Formula & Symmetry & System & measured & Functional & Remark & Highest zone-center phonon [cm-1] \\
\hline
wurtzite InP & P63mc & -2.4% uniaxial strain along [11-20] & unstrained InP (zinc blende, F-43m): highest zone-centre phonon = 302 cm⁻¹ (confocal micro-Raman) & r2SCAN & without LO-TO splitting & 335 \\
Ba2MgCu & R3m & - & - & PBEsol & without LO-TO splitting & 226 \\
tetragonal CdGeSe2 & P4/mmm & - & - & vdW-DF2 & without LO-TO splitting & 116 \\
hexagonal Hf4InAl intermetallic & P-6m2 & - & - & PBEsol & without LO-TO splitting & 278 \\